Computed values

LAK gives antiferroelectric potassium cyanide a theoretical VBM–CBM gap of 5.61 eV.
HSE06, corrected for spin-orbit coupling gives dipotassium telluride [Fm-3m, #225] a theoretical VBM–CBM gap of 2.70 eV.
As measured, Y2Mo4O15 (P21/c) has a band gap of 3.5 eV (monoclinic, powder, UV-vis diffuse reflectance). PBE0 predicts that Y2Mo4O15 [P21/c, #14] has a theoretical VBM–CBM gap of 5.72 eV.
Experimentally, BaTiO3 (P4mm) has a band gap of 3.05 eV (ceramic, 298 K). hybrid DFT (HSE06) gives tetragonal perovskite barium titanium oxide a theoretical VBM–CBM gap of 3.37 eV.
As measured, Bi4GeTe7 (P-3m1) has a band gap of 0.22 eV (0 K). HSE06 with spin-orbit coupling predicts that Bi4GeTe7 [P-3m1, #164] (structure relaxed with r2SCAN+rVV10) has a theoretical VBM–CBM gap of 0.00 eV.
When GaF3 (R-3c) is measured, the band gap is 9.8 eV. r2SCANh gives gallium trifluoride [R-3c, #167] a theoretical VBM–CBM gap of 7.48 eV.
PBE0 predicts that cubic strontium difluoride (at the r²SCAN equilibrium geometry) has a theoretical VBM–CBM gap of 9.79 eV.
vdW-DF-cx gives gold monoiodide [P42/ncm, #138] a theoretical VBM–CBM gap of 1.14 eV.